First-principles data

| Compound | Symmetry | Case | Method | Remark | Highest phonon wavenumber at q = 0 (without LO–TO splitting) [cm-1] | expt. |
|---|---|---|---|---|---|---|
| SrHfSb2O8 | P-3m1 | - | GGA-PBEsol | without LO-TO splitting | 926 | - |
| SrPb2Se3 | Immm | - | GGA-PBEsol | without LO-TO splitting | 157 | - |
| C28H20N2O4 | C2/c | at 3 GPa | HSE06+D3(BJ) | without LO-TO splitting | 3306 | - |
| YbBiO4 | I4_1/amd | - | PET-OMat-S (machine-learned potential) | without LO-TO splitting | 662 | - |
| C18H14O2S2 | P-1 | at 4 GPa | PET-MAD-S 1.6+D3(BJ) (machine-learned potential) | without LO-TO splitting | 3236 | - |
| Ta5Fe | Cmmm | - | MACE-MPA-0 (machine-learned potential) | without LO-TO splitting | 196 | - |
| LiNaBi2Se4 | P2/m | - | PET-OMat-S (machine-learned potential) | without LO-TO splitting | 180 | - |
| C6H4ClNO2 | P1 | - | r2SCAN+D3(BJ) | without LO-TO splitting | 3221 | - |
| SrCa2WN4 | Pmn2_1 | - | PET-MAD-S 1.6 (machine-learned potential) | without LO-TO splitting | 882 | - |
| SnSe | - | isolated sheet, +6% biaxial strain in its plane | r2SCAN meta-GGA | doubtful: it relaxed to a cell whose proportions differ from the given one's by over 8%; without LO-TO splitting | 215 | - |
| Y6As2P3Te | C2/m | - | GGA-PBEsol | without LO-TO splitting | 310 | - |
| ThCr2Si2-type BaCu2S2 | - | +5.4% shear strain between [001] and [100] | r2SCAN meta-GGA | doubtful: the differences between the cells may be largely numerical noise or rounding; without LO-TO splitting | 298 | - |
| TaV2C | Cmcm | - | MACE-MPA-0 (machine-learned potential) | without LO-TO splitting | 372 | - |
| ZrGeO4 | I-4m2 | - | GGA-PBEsol | without LO-TO splitting | 714 | ZrGeO4 (I41/a): highest zone-centre phonon 802 cm⁻¹ (powder, Raman spectroscopy) |
| CaRh2Sn7 | I4/mmm | - | GGA-PBEsol | without LO-TO splitting | 189 | - |
| HfCdGa2 | P4/mmm | - | MACE-MPA-0 (machine-learned potential) | without LO-TO splitting | 166 | - |